Computed values

DFT-r2SCAN predicts that SrPd (space group Cmcm) has a net magnetic moment μ of 0.00 μB per atom.

r2SCAN, against HSE06's band edges gives the point defect Li<sub>Zn</sub> in Zn<sub>17</sub>Rb<sub>12</sub>GeS<sub>24</sub> (space group C2) an E<sub>C</sub> − E<sub>D</sub> of 1.37 eV, an ionisation energy of the defect's deepest level with respect to the closer band edge of 1.26 eV and an acceptor ionisation energy (E<sub>A</sub> − E<sub>V</sub>) of 1.26 eV.

r2SCAN+rVV10 gives monoclinic TlGaS2 (space group C2/c) a V/N of 24.6 Å³ per atom.

r2SCAN+rVV10 predicts that the (111) face of bcc Cs has a surface energy σ of 0.11 J/m².

DFT-HSE06 gives BN (space group R3m) a theoretical VBM–CBM gap of 6.58 eV. Experimentally, BN (hexagonal (hBN), P63/mmc) has an optical gap of 5.9 eV (electron energy loss spectroscopy).

DFT-r2SCAN gives Na<sub>6</sub>CrO<sub>8</sub> (space group P2<sub>1</sub>/m) a mass per unit volume of 2.54 g/cc, a decomposition energy ΔE<sub>d</sub> (compound minus competing phases) of 47 meV per atom and a cohesive energy per atom of 3.73 eV atom⁻¹.

r2SCAN+rVV10 gives BiAgCs<sub>2</sub>Br<sub>6</sub> (space group Fm-3m) a V/N of 35.5 Å³ per atom.

DFT-r2SCAN predicts that LiKSiAs<sub>2</sub> (space group Fddd) has a V/N of 24.2 Å³ per atom.

r2SCAN+rVV10 gives SnGaIn<sub>2</sub>HgP<sub>5</sub> (space group C2) a mass per unit volume of 5.32 g/cc, a decomposition energy ΔE<sub>d</sub> (compound minus competing phases) of 28 meV per atom and a cohesive energy per atom of 3.26 eV atom⁻¹.

DFT-r2SCAN predicts that Ir<sub>23</sub>Nd<sub>4</sub>La<sub>6</sub> (space group R-3m) has a mass per unit volume of 15.66 g/cc, a decomposition energy ΔE<sub>d</sub> (compound minus competing phases) of 62 meV per atom and an electronic density of states at the Fermi level N(E<sub>F</sub>) of 0.70 per eV per atom.

DFT-r2SCAN predicts that interstitial O in Hf5Ge3 (space group P63/mcm) has an E<sub>b</sub> of one added O atom of 5.47 eV, a change in cell volume induced by one extra oxygen atom of -3.6 Å³ and a change in total magnetic moment of the cell on adding one O atom of 0.00 μB.

DFT-r2SCAN predicts that Cr<sub>2</sub>CuSe<sub>4</sub> (space group Fd-3m) has a mass per unit volume of 5.75 g/cc, a decomposition energy ΔE<sub>d</sub> (compound minus competing phases) of -39 meV per atom, a cohesive energy per atom of 3.71 eV atom⁻¹ and an electronic density of states at the Fermi level N(E<sub>F</sub>) of 0.34 per eV per atom. Experiment gives it a density of 5.818 g/cm³ (spinel, ceramic, X-ray density).

the study of adsorption in HSE06 (starting from r2SCAN+rVV10's structures) predicts that the (110) face of B3 BeTe (slab: large) has a NH<sub>3</sub> adsorption energy (HSE06) of -1.50 eV.

RPBE predicts that the (111) face of Re<sub>7</sub>Pa<sub>4</sub>Ge<sub>6</sub> (space group Im-3m) has a DFT-RPBE adsorption energy E<sub>ad</sub> of molecularly adsorbed N<sub>2</sub> of -1.12 eV.

DFT-r2SCAN predicts that CuKC<sub>2</sub> (space group P4/mmm) has a V/N of 22.3 Å³ per atom. In experiments on CuKC2 (P42/mmc), the volume is 22.92 Å³/atom (diffraction).

DFT-r2SCAN gives the (100) surface of Ti3O5(OH)2 (space group Cm) a surface energy σ of 0.30 J/m².

DFT-r2SCAN predicts that the neutral point defect V<sub>B</sub> in cubic BAs has an energy to create a vacancy of the most electropositive constituent of 2.85 eV and a vacancy-induced change in total magnetic moment of 1.19 μB.

DFT-r2SCAN predicts that the (210) face of Al<sub>2</sub>MnGeN<sub>4</sub> (space group Pmn2<sub>1</sub>) has a surface energy σ of 2.02 J/m².

the RPA on formation and cohesion (on r2SCAN's orbitals) gives PdHg2 (space group P4/mmm) an ACFDT-RPA formation energy of -0.21 eV atom⁻¹ and a cohesive energy E<sub>coh</sub> from ACFDT-RPA of 1.66 eV atom⁻¹.

r2SCAN+rVV10 gives SnCs<sub>4</sub>S<sub>4</sub> (space group P-43n) a V/N of 37.8 Å³ per atom.

r2SCAN+rVV10 gives Cs<sub>2</sub>GeTeSe<sub>2</sub> (space group C2/m) a net magnetic moment μ of 0.00 μB per atom.

DFT-PBEsol predicts that the (001) face of AlPt<sub>2</sub>Ge (space group P2<sub>1</sub>/c) has a surface energy σ of 1.56 J/m².

DFT-r2SCAN gives Pt2In2O7 (space group Fd-3m) a net magnetic moment μ of 0.00 μB per atom.

DFT-r2SCAN gives Al<sub>2</sub>BeMgSi<sub>2</sub>N<sub>6</sub> (space group P1) a mass per unit volume of 3.21 g/cc, a decomposition energy ΔE<sub>d</sub> (compound minus competing phases) of 45 meV per atom and a cohesive energy per atom of 5.65 eV atom⁻¹.